DFT results

At the PBE0@PBE level, wurtzite GaN (P63mc) shows a theoretical lowest direct bandgap of 4.066 eV. When it is measured, the band gap is 3.4 eV (bulk). At the PBE+SOC level, the cadmium zinc selenide CdZnSe2 (P3m1) (-1% [1-100] uniaxial strain) shows a theoretical lowest direct bandgap of 0.816 eV. Experiment gives unstrained CdZnSe2 (alloy, F-43m) a band gap of 2.1 eV (experimental value quoted from Adachi's 2009 compilation). At the HSE level, a sheet of PbPS3 (+4% biaxial strain in its plane) shows a theoretical lowest direct bandgap of 2.516 eV. At the GGA-PBEsol level, GaBP2 (P3m1) ((0001) in-plane biaxial strain of +1.6%, no out-of-plane cell relaxation) shows a theoretical lowest direct bandgap of 0.863 eV. According to GGA-PBE, MgHgZn2O4 (P3m1) (+6.75% shear strain between [0001] and [1-100]) has a theoretical lowest direct bandgap of 0.157 eV. At the SCAN level, ZnBa2TeO6 (Fm-3m) shows a theoretical lowest direct bandgap of 0.933 eV. At the GGA-PBE level, SnGe2Si7 (R3m) (remark: doubtful: the gap is so narrow that the bands may be crossed or inverted) shows a theoretical lowest direct bandgap of 0.291 eV. According to LAK, the indium chloride In5Cl9 (R-3c) (under biaxial strain of -2.4% in the (0001) plane) has a theoretical lowest direct bandgap of 3.235 eV.